Simulation summary

Compound	Symmetry	Functional	Curie transition temperature [K]	Magnetic transition temperature from mean-field theory (MFT) [K]	Curie–Weiss temperature [K]	Bandwidth of the spin-wave dispersion [meV]	Spin stiffness D [meV Å²]	Exchange stiffness A [pJ/m]	lab value
monoclinic LuRhF7	P2_1	r2SCAN	6.4	11	11	13	13	0.04	-
YCrO4	I4122	r2SCAN+U	42	60	60	59	89	0.45	YCrO4 (I41/amd): Curie temperature = 9.2 K (by magnetic susceptibility)